Simulation summary

TiMoN [I-4m2]; GGA-PBEsol; ΔH_f: -0.95 eV atom⁻¹
AgPN2 [I-42d]; GGA-PBEsol; ΔH_f: -0.17 eV atom⁻¹
NbMoGe4 [P4/mmm]; PET-OMat-S (machine-learned potential); ΔH_f: -0.20 eV atom⁻¹
Hf2CO [P-3m1]; GGA-PBE; ΔH_f: -1.68 eV atom⁻¹
GaAl2SbAs2 [I-4m2]; GGA-PBE; ΔH_f: -0.32 eV atom⁻¹
NbN [P63mc]; SevenNet-l3i5 (machine-learned potential); ΔH_f: -0.73 eV atom⁻¹; vs lab value: NbN (phase not stated): formation enthalpy -237.7 kJ/mol, or -1.232 eV/atom (298 K)
sodium azide [R-3m]; SevenNet-0 (machine-learned potential); ΔH_f: -0.18 eV atom⁻¹; vs lab value: formation enthalpy 21.25 kJ/mol, or 0.05506 eV/atom (298 K)
PtCoNiAl3 [P4mm]; GGA-PBE; ΔH_f: -0.69 eV atom⁻¹
TiNb [Pm-3m]; PBEsol+SOC; ΔH_f: 0.07 eV atom⁻¹
WSiC2 [P63mc]; r²SCAN; ΔH_f: 0.24 eV atom⁻¹
silver tetraiodomercurate(II) [P-42m]; PBEsol+D3(BJ) (remark: doubtful: it includes the strain energy of another functional's geometry); ΔH_f: -0.48 eV atom⁻¹
VWC [I-4m2]; r²SCAN; ΔH_f: -0.22 eV atom⁻¹
BiGaN2 [P-4m2]; PET-MAD-S 1.6 (machine-learned potential); ΔH_f: 0.36 eV atom⁻¹
B2 cobalt monoaluminide [Pm-3m]; r²SCAN; ΔH_f: -0.55 eV atom⁻¹; vs lab value: formation enthalpy -26.4 kcal/mol (CsCl type)
TiNb2C3 [P-3m1]; DFT-LDA (remark: doubtful: it includes the strain energy of another functional's geometry); ΔH_f: -0.78 eV atom⁻¹
ordered Hf0.75Zr0.25N [P-6m2]; SevenNet-0 (machine-learned potential); ΔH_f: -1.74 eV atom⁻¹
AgCuIn2 [P3m1]; SevenNet-0 (machine-learned potential); ΔH_f: 0.11 eV atom⁻¹
LaCuSi [P63/mmc]; GGA-PBE (remark: doubtful: it includes the strain energy of another functional's geometry); ΔH_f: -0.61 eV atom⁻¹
WTaGe2Si2 [P4/mmm]; optB88-vdW; ΔH_f: -0.06 eV atom⁻¹
Ti2HfCN2 [I4/mmm]; GGA-PBEsol; ΔH_f: -1.55 eV atom⁻¹
HfRuPdSi2 [I-4m2]; GGA-PBE; ΔH_f: -0.68 eV atom⁻¹
HfTaC2 [P4/mmm], 1:1 superlattice; GGA-PBEsol; ΔH_f: -0.86 eV atom⁻¹
YScAl2N4 [R-3m]; GGA-PBEsol; ΔH_f: -1.52 eV atom⁻¹
ordered W0.5Mo2.5Pt [P-4m2]; GGA-PBE (remark: doubtful: it includes the strain energy of another functional's geometry); ΔH_f: -0.09 eV atom⁻¹
ordered Cd0.5Zn0.5Se [P-4m2]; MS2; ΔH_f: -0.60 eV atom⁻¹
Zn3STe2 [I-4m2]; PBEsol+D3; ΔH_f: -0.40 eV atom⁻¹
Sr4Se3S [Pm-3m]; GGA-PBEsol; ΔH_f: -2.09 eV atom⁻¹
HfVB2 [P4/mmm]; GGA-PBE; ΔH_f: -0.27 eV atom⁻¹
AuCu3-type YPt3; GGA-PBEsol; ΔH_f: -1.00 eV atom⁻¹; vs lab value: formation enthalpy -348 kJ/mol (give or take 0.021, by direct synthesis calorimetry)
CaC6 [Pm-3m]; GGA-PBEsol; ΔH_f: 1.91 eV atom⁻¹
Ta2NbRu3 [P4/mmm]; PET-OMAD-S (machine-learned potential); ΔH_f: -0.27 eV atom⁻¹
Cs4Cl3F [Pm-3m]; r²SCAN (remark: doubtful: it includes the strain energy of another functional's geometry); ΔH_f: -2.32 eV atom⁻¹